1. Ta2Pd4AgHg2 in C2/m: DFT (r2SCAN) electronic DOS in a window of about ±0.4 eV centered on the Fermi energy 0.593 states/eV per atom
2. Ta2TiVFe2 in C2/m, no. 12: hybrid DFT (HSE06) calculated band gap Eg 0.00 eV
3. WNi3Zn2 in P4/mmm, no. 123, (101) surface, film thickness 12.9 Å: DFT (r2SCAN) workfunction 4.48 eV
4. RbMgMnCl6 in C2, no. 5: MS1 (remark: doubtful: it includes the strain energy of another functional's geometry) formation energy from the elements -1.66 eV/atom
5. MgCd3Se3Te in P3m1, no. 156: hybrid DFT (HSE06) mean atomic volume 29.9 Å^3/atom
6. FeSn4 in P4/mcc, (101) surface, 8.5 Å film: hybrid DFT (HSE06) (remark: doubtful) workfunction 4.19 eV
7. Ca2Mg3Au2Ga in Cm, no. 8, neutral magnesium monovacancy (next to 3 Au, 5 Ca and 4 Mg), 48-atom supercell, referenced to the pure elements: DFT (r2SCAN) defect formation energy 1.36 eV
8. TeP2O6F2 in P-3, no. 147: HSE06+D3 electron band mass 1.15 m₀
9. Ta2V2C3 in C2/m, no. 12, (001) surface, film thickness 10.0 Å: DFT (PBEsol) electronic DOS in a window of about ±0.2 eV centered on the Fermi energy 0.540 states/eV per atom
10. LiCaGaN2 in P21/c: DFT (r2SCAN) unit-cell parameter a 5.770 Å, cell parameter along the b axis 6.910 Å, unit cell dimension c 5.875 Å, conventional unit-cell parameter β 90.04 °; vs expt.: a = 5.79, b = 6.969, c = 5.895 Å (on the paper's own axes)
11. Ge3SSeTe in Cm, (010) surface, 9.9 Å film: HSEsol calculated smallest direct gap 1.082 eV
12. Ag2GeS3 in Cm, no. 8, magnesium substituting for silver, substitution level 1/12: DFT (r2SCAN) unit-cell parameter a 6.969 Å, cell parameter along the b axis 11.74 Å, unit cell dimension c 6.581 Å, mean distance between the dopant and its 4 nearest neighbours 2.471 Å, per-atom volume change ΔV/V0 0.322 %